DFT results

r²SCAN predicts that beta-WSnO₄ has a lattice parameter a of 7.359 angstrom, a theoretical density of 6.109 g/cm^3 and a mean nearest-neighbour (NN) spacing of 1.841 angstrom. Measurements on it find a = 7.299 Å. r²SCAN gives B3 aluminium phosphide a lattice parameter a of 5.472 angstrom, a theoretical density of 2.349 g/cm^3, a mean nearest-neighbour (NN) spacing of 2.370 angstrom, a shortest center-to-vertex distance in the Al coordination polyhedron of 2.370 angstrom and a distance from Al to its farthest first-shell neighbor of 2.370 angstrom. In the lab, it shows a = 5.451 Å (cubic) and a density of 2.4 g/cm³ (cubic, 300 K). r²SCAN predicts that TiCu₃ [Pmmn, orthorhombic] (-0.5% uniaxial strain along [100]) has a lattice parameter a of 4.249 angstrom, a unit cell dimension b of 5.394 angstrom, a unit-cell parameter c of 4.386 angstrom, a theoretical density of 7.879 g/cm^3, a mean nearest-neighbour (NN) spacing of 2.518 angstrom and a shortest center-to-vertex distance in the Ti coordination polyhedron of 2.558 angstrom. r²SCAN gives Sr₂HgO₂Cl₂ [C2/m, monoclinic] (remark: doubtful: two programs disagree under PBEsol) a lattice parameter a of 11.92 angstrom, a shortest center-to-vertex distance in the Hg coordination polyhedron of 1.987 angstrom and a distance from Hg to its farthest first-shell neighbor of 1.987 angstrom. GGA-PBEsol predicts that YPt5Al2 [I4/mmm] has a lattice parameter a of 4.071 angstrom, a unit-cell parameter c of 14.99 angstrom, a theoretical density of 14.95 g/cm^3 and a mean nearest-neighbour (NN) spacing of 2.649 angstrom. Experimentally, it has a = 4.075, c = 14.948 Å (polycrystal, Guinier powder X-ray diffraction). r²SCAN gives MgPb₃SnS₅ [R3m, rhombohedral] (-2.4% uniaxial strain along [0001]) a lattice parameter a of 4.114 angstrom, a unit-cell parameter c of 49.59 angstrom, a theoretical density of 6.339 g/cm^3, a mean nearest-neighbour (NN) spacing of 2.861 angstrom, a shortest center-to-vertex distance in the Pb coordination polyhedron of 2.944 angstrom and a distance from Pb to its farthest first-shell neighbor of 2.980 angstrom. r²SCAN predicts that CaLaSi₂ [Pmc2₁, orthorhombic] has a lattice parameter a of 3.946 angstrom, a unit cell dimension b of 5.922 angstrom, a unit-cell parameter c of 8.471 angstrom, a theoretical density of 3.945 g/cm^3 and a mean nearest-neighbour (NN) spacing of 2.799 angstrom. r2SCAN+rVV10 predicts that TiSnTe₄ [P3m1, trigonal] (-1.5% biaxial strain in the (0001) plane) has a lattice parameter a of 3.913 angstrom, a unit-cell parameter c of 13.66 angstrom, a theoretical density of 6.205 g/cm^3, a mean nearest-neighbour (NN) spacing of 2.848 angstrom, a shortest center-to-vertex distance in the Te coordination polyhedron of 2.791 angstrom and a distance from Te to its farthest first-shell neighbor of 2.904 angstrom. r²SCAN predicts that rhodium metal [P6₃/mmc, hexagonal] has a lattice parameter a of 2.688 angstrom, a unit-cell parameter c of 8.783 angstrom, a theoretical density of 12.44 g/cm^3, a mean nearest-neighbour (NN) spacing of 2.688 angstrom, a shortest center-to-vertex distance in the Rh coordination polyhedron of 2.688 angstrom and a distance from Rh to its farthest first-shell neighbor of 2.689 angstrom. Experimentally, Rh (cubic, Fm-3m) has a density of 12.4 g/cm³. HSE predicts that YSc2AlN4 [R-3m] (+1.6% biaxial strain in the (10-10) plane) has a lattice parameter a of 3.169 angstrom, a unit-cell parameter c of 31.49 angstrom, a theoretical density of 4.701 g/cm^3, a mean nearest-neighbour (NN) spacing of 2.202 angstrom, a shortest center-to-vertex distance in the Al coordination polyhedron of 2.105 angstrom and a distance from Al to its farthest first-shell neighbor of 2.200 angstrom. r²SCAN predicts that C15 NbCo₂ has a lattice parameter a of 6.674 angstrom, a theoretical density of 9.418 g/cm^3 and a mean nearest-neighbour (NN) spacing of 2.495 angstrom. Experiment gives it a = 6.758 Å (C15 Cu2Mg type). r²SCAN predicts that zinc-blende magnesium selenide has a lattice parameter a of 5.939 angstrom, a theoretical density of 3.275 g/cm^3, a mean nearest-neighbour (NN) spacing of 2.571 angstrom and a mean interatomic distance between selenium and its 4 nearest neighbouring atoms of 2.571 angstrom. When MgSe (rock salt, Fm-3m) is measured, the density is 4.2 g/cm³. r²SCAN gives NaCaAs [F-43m, cubic] a lattice parameter a of 6.918 angstrom, a theoretical density of 2.769 g/cm^3, a mean nearest-neighbour (NN) spacing of 2.995 angstrom and a mean interatomic distance between arsenic and its 8 nearest neighbouring atoms of 2.995 angstrom. r²SCAN gives BiNbO4 [Cmc21] (+2% biaxial strain in the (001) plane) a lattice parameter a of 3.993 angstrom, a unit cell dimension b of 15.40 angstrom, a unit-cell parameter c of 5.568 angstrom, a theoretical density of 7.095 g/cm^3, a mean nearest-neighbour (NN) spacing of 2.024 angstrom and a shortest center-to-vertex distance in the Bi coordination polyhedron of 2.256 angstrom. Measurements on unstrained BiNbO4 (phase not stated) find a density of 7.297 g/cm³ (from XRD lattice parameters). r²SCAN predicts that ordered Sc₀.₇₅Al₀.₂₅N [C2/m, monoclinic] (+0.75% biaxial strain in the (001) plane) has a lattice parameter a of 10.39 angstrom, a unit cell dimension b of 3.136 angstrom, a unit-cell parameter c of 5.394 angstrom, a theoretical density of 4.179 g/cm^3, a mean nearest-neighbour (NN) spacing of 2.170 angstrom and a shortest center-to-vertex distance in the N coordination polyhedron of 2.147 angstrom. r²SCAN gives Hf₄PtPd [P4/mmm, tetragonal] (+2.4% uniaxial strain along [001]) a lattice parameter a of 3.261 angstrom, a unit-cell parameter c of 10.95 angstrom, a theoretical density of 14.49 g/cm^3, a mean nearest-neighbour (NN) spacing of 2.878 angstrom, a shortest center-to-vertex distance in the Pd coordination polyhedron of 2.889 angstrom and a distance from Pd to its farthest first-shell neighbor of 2.889 angstrom.